Computed values

Formula & Symmetry & System & Method & Remark & Result & experiment \\
\hline
TiHf & R-3m & - & DFT-PBEsol & - & volume 19 Å³ per atom & - \\
TiCo6Ge3Si3 & P3m1 & -1% biaxial strain in the (0001) plane & CHGNet 0.3.0 (machine-learned potential) & - & volume 12 Å³ per atom & - \\
SnMgO3 & R-3 & in the MgTiO3 lattice & r2SCAN+rVV10 & - & calculated band gap 4.2 eV & SnMgO3 (phase not stated): optical gap = 3.38 eV (film, direct allowed, spray-deposited from 1:1 Mg:Sn solution, annealed at 500 C, Tauc plot) \\
PtTiSi & F-43m & (001) in-plane biaxial strain of -0.8% & PW91 & - & energy relative to the unstrained cell 1.533 meV/atom; mean in-plane stress, positive in tension -1.583 GPa & - \\
ZB GaAs & - & (001) in-plane biaxial strain of -2.4% & PW91 & - & energy relative to the unstrained cell 9.458 meV/atom; mean in-plane stress, positive in tension -2.750 GPa & - \\
NbHf3O8 & Cmmm & - & MACE-MPA-0 (machine-learned potential) & - & volume 11 Å³ per atom & - \\
Ta2LiAgO6 & R3 & - & DFT-PBEsol & doubtful: it includes the strain energy of another functional's geometry & formation energy -2.4 eV per atom & - \\
GaIn2BiO6 & R3 & - & PBEsol0 & - & calculated smallest direct gap 4.184 eV & - \\
TiHf3O8 & I-42m & uniaxial strain ε = -1.2% along [110] & DFT (r2SCAN) & - & calculated band gap 3.8 eV & - \\
Gd2Ru2In3 & Pnma & - & PBE+U & - & net magnetic moment 2.0 μB per atom & - \\
Sr2OCl2 & Cmmm & - & DFT-PBE & - & volume 25 Å³ per atom & - \\
B2 CuSc & - & - & DFT-PBEsol & - & elastic constant C44 53.03 GPa; Poisson's ratio (Hill average) 0.307; longitudinal speed of sound in a polycrystal 5.364 km/s; transverse speed of sound in a polycrystal 2.828 km/s; elastic Debye temperature 369.6 K & - \\
GaTlPAs & P222_1 & - & MACE-MPA-0 (machine-learned potential) & - & volume 26 Å³ per atom & - \\
hexagonal Na3Sb & P6_3/mmc & - & DFT-PBEsol & - & volume 29 Å³ per atom & volume = 29.48 Å³/atom (diffraction) \\
In2NP & P3m1 & - & DFT-PBEsol & - & formation energy 0.1 eV per atom & - \\
γ-HMnO2 & P2_1/c & - & DFT-PBEsol & not the ground state & net magnetic moment 1.0 μB per atom & - \\
HfSn2GeO8 & Cmm2 & +3% uniaxial strain along [100] & HSE06@PBE & - & calculated smallest direct gap 3.617 eV & - \\
Al3GaN4 & R-3m & (11-20) in-plane biaxial strain of -0.75% & DFT-PBE & - & lattice constant c 28.36 Å; density 4.962 g/cm³; mean distance to the nearest neighbour 2.036 Å; shortest distance from Al to its first shell of neighbours 2.024 Å; longest distance from Al to its first shell of neighbours 2.047 Å; strain normal to the (11-20) plane 0.244 % & - \\
BiCoTi & F-43m & in the ZrCoBi lattice & DFT-PBEsol & - & net magnetic moment 0.0 μB per atom & - \\
Zr3HfSe8 & R-3m & - & DFT (r2SCAN) & - & density of states within about 0.4 eV of the Fermi level 0.304 states/eV per atom & - \\
PtSe2 & - & sheet & DFT-PBE & - & ionization potential 5.7 eV & - \\
Ti2VMoSi8 & C222 & - & PET-MAD-S 1.6 (machine-learned potential) & - & volume 13 Å³ per atom & - \\
ZnMgO2 & P3m1 & (0001) in-plane biaxial strain of +3% & SevenNet-0 (machine-learned potential) & - & volume 13 Å³ per atom & - \\
Ge3Si3N8 & Pm & -3% biaxial strain in the (001) plane & DFT-PBE & - & calculated band gap 3.2 eV & - \\